DFT results

NiCu2 [P-62m] by r²SCAN -> calculated bandgap 0.00 eV
CrIrTe [Cmcm], +3.6% shear strain between [010] and [001] by HSE06+D3(BJ) -> calculated bandgap 0.00 eV
V5Ni [P2/m], +1.5% biaxial strain in the (001) plane by r²SCAN -> calculated bandgap 0.00 eV
zinc-blende MgSe [F-43m] by LDA -> calculated bandgap 2.56 eV; vs lab value: band gap = 4.05 eV (zinc blende, 300 K)
CaLa [P-3m1] by r2SCAN+SOC -> calculated bandgap 0.00 eV
BeHgS2 [Cm], -0.75% biaxial strain in the (001) plane by HLE17 -> calculated bandgap 1.81 eV
SrGaAs [P3m1] by HSE -> calculated bandgap 0.46 eV
CuAu-I GaAlAs2, at 3 GPa by HSE06@PBE -> calculated bandgap 1.93 eV
Ca2Zn3Se4Te [R3m] by GGA-PBEsol -> calculated bandgap 0.60 eV
TiSi2C3 [P3m1], -2% uniaxial strain along [0001] by PBEsol+DMFT -> calculated bandgap 1.24 eV
LiO [P42/mnm], at 12 GPa by LDA -> calculated bandgap 3.21 eV; vs lab value: LiO (P63/mmc) at ambient pressure: optical gap = 3.0 eV (powder, 295 K, UV/Vis diffuse reflectance)
WSi3C4 [Amm2] by HSE -> calculated bandgap 0.00 eV
Ti3Te5Se [P31m] by rVV10 -> calculated bandgap 0.00 eV
BaMgSe2 [Cmcm], on the lattice of BaMgS2 by HSE -> calculated bandgap 2.54 eV
Ba3CaTe4 [Cmmm], +1% biaxial strain in the (001) plane by HSE -> calculated bandgap 2.27 eV
InAl2As2P [Cm] by GGA-PBEsol -> calculated bandgap 0.89 eV
Al2ZnGeO6 [R3], on the lattice of Sc2ZnGeO6 by r²SCAN -> calculated bandgap 3.23 eV
NaBaAgSnS4 [I-4] by HSE -> calculated bandgap 2.26 eV
CsAcSeTe [R3m] by PBE0 -> calculated bandgap 3.38 eV
VRuCoSi3 [R3m], -1% biaxial strain in the (0001) plane by AM05 -> calculated bandgap 0.00 eV
Rb2PdF3Cl [Amm2], +6.75% shear strain between [001] and [010] by r²SCAN -> calculated bandgap 1.95 eV
HfSnPt2Se8 [P2/m], +1.2% uniaxial strain along [100] by vdW-DF-cx (remark: doubtful: the gap is so narrow that the bands may be crossed or inverted) -> calculated bandgap 0.03 eV
BaRh2B2 [I4/mmm] by MS2 -> calculated bandgap 0.00 eV
CsRb2At3 [P-3m1] by HSE -> calculated bandgap 3.93 eV
Sb3AsNb4O16 [P1] by HSE -> calculated bandgap 3.52 eV
MoRuRhSi [I4/mmm] by MS-PBEl -> calculated bandgap 0.00 eV
ZrPt2S2Se4 [C2/m] by rVV10 -> calculated bandgap 0.44 eV
NaAgF2 [P21/m], +1% uniaxial strain along [100] by evGW@r2SCAN -> calculated bandgap 4.31 eV
MgTe [P42/mnm] by HISS -> calculated bandgap 3.65 eV; vs lab value: MgTe (phase not stated): band gap = 3.6 eV
Pb4Zn2S3Se3 [C2/m] by HSE12s+SOC (remark: doubtful: the gap is so narrow that the bands may be crossed or inverted) -> calculated bandgap 0.06 eV
Mg5SSe4 [I4/mmm], -0.75% biaxial strain in the (001) plane by GW (G₀W₀@r2SCAN) -> calculated bandgap 3.31 eV
Ga4NP2As [Pmm2] by B3LYP -> calculated bandgap 1.41 eV